DFT results

zircon-type HoVO4 was studied in SCAN, where its elastic tensor component C33 equals 329 GPa, its elastic tensor component C44 equals 48.8 GPa and its elastic tensor component C66 equals 18.9 GPa. As measured, it has a C33 of 310.5 GPa, a C44 of 48.5 GPa and a C66 of 16.1 GPa.

Within r2SCAN meta-GGA, scheelite-type PbWO4 (I4_1/a) is found to have an elastic tensor component C33 of 99.2 GPa, an elastic tensor component C44 of 25.6 GPa and an elastic tensor component C66 of 40.8 GPa.

calcite CaCO3 was studied in r²SCAN+D3, where its elastic tensor component C33 equals 90.9 GPa, its elastic tensor component C44 equals 36.9 GPa and its elastic tensor component C66 equals 47.5 GPa. As measured, it has a C33 of 85.2 GPa (calcite), a C44 of 32.69 GPa (calcite, single crystal, 300 K) and a C66 of 43.7 GPa (calcite, single crystal).

Within revPBE+D3, diamond cubic Si (Fd-3m) (remark: D3 may have made this false) is found to have an elastic tensor component C33 of 158 GPa, an elastic tensor component C44 of 77.9 GPa and an elastic tensor component C66 of 77.9 GPa. Experimentally, it has a C33 of 166.1 GPa (single crystal, sample axes, axes 1 and 2 not cube axes, laser ultrasonics group velocity) and a C44 of 79.62 GPa (cubic, single crystal, 298 K).